Simulation summary

crystal  space group  functional  atomic volume [Å^3/atom]  experiment
Tl2Hg4AlBr3Cl6  P1  HSEsol  31.9  -
Sb₂TeSe₂  R3̄m  r²SCAN+rVV10  28.9  Sb2TeSe2 (R3m): volume 28.79 Å³/atom (diffraction)
MgCu₂O₄  Pbcm  r2SCAN  9.7  -
MgSi₂O₅  P2/c  r2SCAN  14.4  -
Pb3Hf2O9F2  C2/c  r²SCAN+rVV10  13.5  -
Pd₃K₂Te₄  Fddd  HSE06  30.9  -
CuHoO₃  Pnma  r²SCAN+U  11.1  -
Ru₅FeB₁₂  Pmm2  r2SCAN  8.8  -
Y₅Si₃B  P6₃/mcm  r2SCAN  22.5  -
LiTi4N5  I4/m  PBEsol  9.1  -
Pt₄Li₃Ge  I4/mmm  r2SCAN  12.9  -
Nb₂Bi₃LaPbO₁₁Te  P2₁/m  r2SCAN  15.9  -
rhombohedral dichromium trisulfide  -  r2SCAN  17.2  -
Ir₂Sm₅O₁₂  I4₁/a  r2SCAN  13.1  -
Co₄Si₇P  P4̄3m  r2SCAN  12.4  -
OsRe₃O  P3̄m1  r2SCAN  13.7  -
BaLi₂S₂  I4/mmm  r²SCAN+rVV10  20.0  -
InScO₃  R3̄  HSE06  12.2  -
Rb6PtGe2S8  P-1  rev-vdW-DF2  29.9  -
BeB₂O₄  Pna2₁  r2SCAN  7.0  -
Au₅Si₃  P2/m  r2SCAN  19.5  -
Au₃WTa₂  P4/mmm  r2SCAN  17.2  -
Ag2MgGeTe4  Pc  HSE06  32.1  -
Hf₅Te₄  I4/m  r2SCAN  24.2  -